Simulation summary

| formula | symmetry | case | functional | result | measured |
|---|---|---|---|---|---|
| orthorhombic MgSiN2 | Pna21 | -2% biaxial strain in the (100) plane | PBEsol | lattice constant a 5.357 angstrom; b-axis lattice constant 6.341 angstrom; lattice parameter c 4.894 angstrom; ρ$_{calc}$ 3.213 g cm⁻³; mean nearest-neighbor separation 1.811 angstrom; min. Si–1NN distance 1.723 angstrom | MgSiN2 (Pna21): a = 5.271, b = 6.469, c = 4.984 Å (10 K, time-of-flight neutron powder diffraction, on the paper's own axes); unstrained MgSiN2 (Pna21): density = 3140 kg/m³ (ceramic, 300 K) |
| hafnium niobium nitride (HfNbN$_{2}$) | P-6m2, no. 187 | - | r2SCAN | formation energy from the elements -1.62 eV/atom | - |